DFT results

| Crystal | Space group | Case | experiment | Method | Remark | Result |
|---|---|---|---|---|---|---|
| Hf3NbFe2 | P4/mmm | - | - | DFT (r2SCAN) | - | avg. Bader charge (Hf) 1.08 e; avg. Bader charge (Nb) -0.56 e; avg. Bader charge (Fe) -1.33 e |
| Br6 Ca1 K1 U1 | P-31c | - | - | hybrid DFT (HSE06) | - | largest absolute integrated magnetization in any U atomic sphere 2.79 μB |
| C4 Ta1 Ti4 | I4/m | - | - | DFT (r2SCAN) | - | number of 3d electrons per titanium atom in filled states 2.8; Ti 3d-band center vs. E_F (occupied states) -2.93 eV; number of 5d electrons per tantalum atom in filled states 3.8; number of 2p electrons per carbon atom in filled states 3.4; C 2p-band center vs. E_F (occupied states) -3.52 eV |
| Au4 Sb2 Sr3 | C2/m | 121Sb nuclear gamma resonance (NGR) spectrum | - | r2SCAN+rVV10 | - | Sb Mössbauer shift δ (w.r.t. InSb) 1.05 mm/s; e²qQ for Sb 9.03 mm/s; Sb-site V_zz -20.6 ×10²¹ V/m²; asymmetry parameter of the electric field gradient at Sb 0.34 |
| Ca1 S4 Sn2 Sr1 | P2/m | - | - | r2SCAN+rVV10 shifted to the HSE06 gap | - | calculated onset–gap separation (E_onset − E_gap) 0.52 eV; photon energy at which the direct absorption coefficient reaches 10 μm⁻¹ 3.08 eV; linear absorption coefficient (direct transitions, 589 nm) 0.61 per μm; theoretical maximum power conversion efficiency of a 0.5 μm thick solar cell from direct absorption 16.5 % |
| Ge2 Rh3 | P-3m1 | - | - | DFT (r2SCAN) | - | electronic density of states at the Fermi level N(E_F) 0.27 per eV per atom |
| Tl2CuCl3F | Cmmm | - | - | DFT (r2SCAN) | - | volume per atom 23.0 Å³/atom |
| Na3 Nd1 Se6 Tb2 | C2/m | - | - | hybrid DFT (HSE06) | 4f levels left out | calculated minimum vertical gap between the valence and conduction bands 3.02 eV |
| Ni5 Sb1 Sc1 | P4/mmm | - | - | DFT (r2SCAN) | - | resistivity–mean free path product along the worst axis 43.5 ×10⁻¹⁶ Ω m² |
| C16H17NO3S | P-1 | - | - | r2SCAN+rVV10 | - | N-site V_zz -3.95 ×10²¹ V/m²; asymmetry parameter of the electric field gradient at N 0.57; magnitude of e²qQ/h at the N site 1.95 MHz; highest ν_NQR(N) 1.74 MHz; S-site V_zz -18.1 ×10²¹ V/m²; asymmetry parameter of the electric field gradient at S 0.91 |
| K2Si2O5 (potassium disilicate) | Cc | - | volume 15.15 Å³/atom (150 K, diffraction) | DFT (r2SCAN) | - | volume per atom 15.3 Å³/atom |
| F8 Mo1 Ra2 | C2/m | - | - | r2SCAN+U | - | magnetisation μ_0M 0.11 T |